Calculated properties

At the r2SCAN+rVV10 level, LiTlZn2O4 (#31) shows a shear modulus G of 29 GPa and a Young's modulus (Y) of 80 GPa.
At the r2SCAN+U+rVV10 level, MnO(SeO4) (#15) shows an incompressibility of 86 GPa.
According to r2SCAN, LiNbO2 (Cm) has an average volume per atom of 9.8 Å³/atom. Experiment gives LiNbO2 (P63/mmc) a volume of 9.66 Å³/atom (diffraction).
At the HSE06 level, Lu15CuTi16O56 (#12) shows a calculated band gap with SOC of 1.90 eV.
At the HSE06 level, monoclinic Dy2O3 (C2/m) (remark: 4f levels left out) shows a calculated VBM–CBM gap of 5.56 eV. When Dy2O3 (Ia-3) is measured, the band gap is 4.9 eV (optical edge).
According to r2SCAN+rVV10, the (10-10) surface of LaZn3P3 (P63/mmc) has an E_vac − E_VBM of 4.49 eV.
At the HSE06 level, MgGa2Te2Se2 (#5) shows a calculated min. direct gap of 2.39 eV and a calculated band gap with SOC of 2.21 eV.
According to r2SCAN, MgTi2N3 (#12) has an adsorption energy E_ads of H at the r2SCAN level of 0.12 eV.